According to DFT-PBEsol, a (110) slab of Ti2CN [#123] (slab thickness = 4.3 Å) has a computed band gap of 0.00 eV.
According to DFT-r2SCAN, Th2CoAu3 [#187] (remark: doubtful: the cell and its end members may not have kept one structure) has an energy of mixing from ThAu2 and ThCo2 in the P6/mmm structure of 87.74 meV/atom.
At the DFT (LDA) level, BaSrCuO3 [#44] (remark: doubtful: it includes the strain energy of another functional's geometry) shows a formation energy of -2.44 eV/atom.
At the DFT-r2SCAN level, a (110) slab of ordered Zr0.5Ti0.5Si2 [#22] (slab thickness = 6.4 Å) shows a work function of 3.97 eV.
At the SevenNet-l3i5 (machine-learned potential) level, ordered Al0.75In0.25N [#215] shows a shear modulus (Hill average) of 93.78 GPa, a Young's modulus (Hill average) of 237.6 GPa, an energy of mixing from InN and AlN in the F-43m structure of 54.43 meV/atom, a Poisson's ratio (Hill average) of 0.267, a Vickers hardness (empirical estimate) of 14.16 GPa and a longitudinal speed of sound in a polycrystal of 8.145 km/s.
According to PET-OMat-S+D3(BJ) (machine-learned potential), ordered Bi2S0.5Se2.5 [#12] has a formation energy of -0.41 eV/atom.
At the PBE0 level, GaAl2N3 [#156] shows a computed widest gap near the Fermi level of 4.978 eV and a computed gap between filled and empty levels of 4.978 eV. In experiments on GaAl2N3 (alloy, P63mc), the band gap is 4.87 eV (film, optical transmittance and reflectance).
According to PET-OMAD-S (machine-learned potential), a (11-20) slab of InN (slab thickness = 7.0 Å) has a surface energy of 1.41 J/m2.